Computed values

r2SCAN run on In₂Al₂Ga₄As₅N₃ in Pm finished: formation energy from the elements = -0.32 eV per atom
PBE run on InBi in P4/nmm finished: mean density of states in a window of roughly ±0.2 eV centred on E_F = 0.266 states/eV per atom
PBEsol run on HfWO₄ in P2₁, (100) face, 9.8 Å thick finished: electron affinity = 4.27 eV
PET-OMat-S (machine-learned potential) run on MgCd₃S₂Se₂ in Cm finished: compression modulus = 49 GPa
PBE run on MgZnPI in P3m1 (remark: doubtful: it includes the strain energy of another functional's geometry) finished: formation energy from the elements = -0.47 eV per atom
r2SCAN run on TaIrSi in Pnma, gallium replacing silicon (Ga_Si), doped with 25% gallium finished: lattice parameter a = 6.411 Å, b-axis lattice constant = 3.816 Å, lattice constant c = 7.321 Å, average bond length at the dopant site (9 nearest neighbors) = 2.622 Å, ΔV_atom/V_atom = 1.380 %
PBEsol run on TiMoCo in Ima2, zinc replacing cobalt (Zn_Co), on 1 of 8 sublattice sites finished: lattice parameter a = 4.795 Å, b-axis lattice constant = 5.861 Å, lattice constant c = 5.928 Å, average bond length at the dopant site (10 nearest neighbors) = 2.546 Å, ΔV_atom/V_atom = 1.173 %
optB88-vdW run on SrAg₂Ga in R3̄m, calcium replacing strontium (Ca_Sr), doped with 12.5% calcium finished: mean density of states in a window of roughly ±0.4 eV centred on E_F = 0.472 states/eV per atom
PBE run on MgZrO₃ in R3c, (112̄0) face, 10.7 Å thick finished: E_vac − E_VBM = 6.56 eV
SevenNet-l3i5 (machine-learned potential) run on HfZrO4 in P21/m finished: volume per atom = 11.5 Å³ per atom
PBE run on layered hexagonal AlN in P6₃/mmc, (112̄0) face, 16.5 Å thick (remark: doubtful: it includes the strain energy of another functional's geometry) finished: surface energy per unit area = 2.01 J/m2
PET-OMat-S (machine-learned potential) run on AuCuSn2 in P-3m1, (11-20) surface, 8.6 Å film finished: surface energy per unit area = 0.69 J/m2
MACE-MPA-0 (machine-learned potential) run on tetragonal PdO finished: volume per atom = 13.0 Å³ per atom [lab value: volume 12.23 Å³/atom (diffraction)]
PBE run on LiNbS₃ in R3c finished: lattice parameter a = 6.319 Å, lattice constant c = 17.02 Å, calculated density = 3.319 g/cm^3, avg. NN distance r_NN = 2.362 Å, shortest nearest-neighbor distance = 2.315 Å
PBEsol+D3(BJ) run on PbSi₂C₃ in Imm2, phosphorus replacing silicon (P_Si), on 1 of 10 sublattice sites (remark: doubtful: it includes the strain energy of another functional's geometry) finished: substitution energy = 1.37 eV
PBEsol run on Ag₃Sb in Pmmn, (100) face, 12.0 Å thick finished: surface energy per unit area = 0.65 J/m2
r2SCAN run on TiCu6Al in Pmm2, neutral Cu-on-Al antisite, 32-atom cell, from the pure elements (remark: doubtful: it includes the strain energy of another functional's geometry) finished: defect formation energy = 0.98 eV
optB88-vdW run on WMo₄C₅ in Amm2, neutral carbon-site vacancy (V_C) (site 1 of 3), 30-atom cell, chemical potentials of the pure elements (remark: doubtful: it includes the strain energy of another functional's geometry) finished: defect formation energy = 2.34 eV
PBE run on AlAs, (110) thin film, ≈10 Å thick, As → Sb substitution at the outermost As sites finished: avg. NN distance r_NN = 2.489 Å, z_max − z_min of the atomic positions = 9.113 Å, nearest-neighbour separation between a substitutional atom and the host film = 2.598 Å
optB88-vdW run on MgSiO₃ ilmenite, (112̄0) face, 4.7 Å thick finished: electron affinity = 3.21 eV
PBEsol run on Ti₂RuAl in P4/mmm, (110) face, 4.4 Å thick finished: avg. NN distance r_NN = 2.545 Å, film thickness (nucleus to nucleus) = 2.711 Å, shortest nearest-neighbor distance = 2.472 Å
r2SCAN+D3(BJ) run on zinc-blende HgSe in F4̄3m, (110) face, 8.8 Å thick (remark: doubtful: it includes the strain energy of another functional's geometry) finished: surface energy per unit area = 0.28 J/m2
PBEsol run on Na2Zn2O3 in P43212, N substituting for O (4-fold site), 1 in 12 finished: substitution energy = 4.56 eV
MACE-MPA-0+D3(BJ) (machine-learned potential) run on Cd₄TeSSe₂ in Cm finished: volume per atom = 29.5 Å³ per atom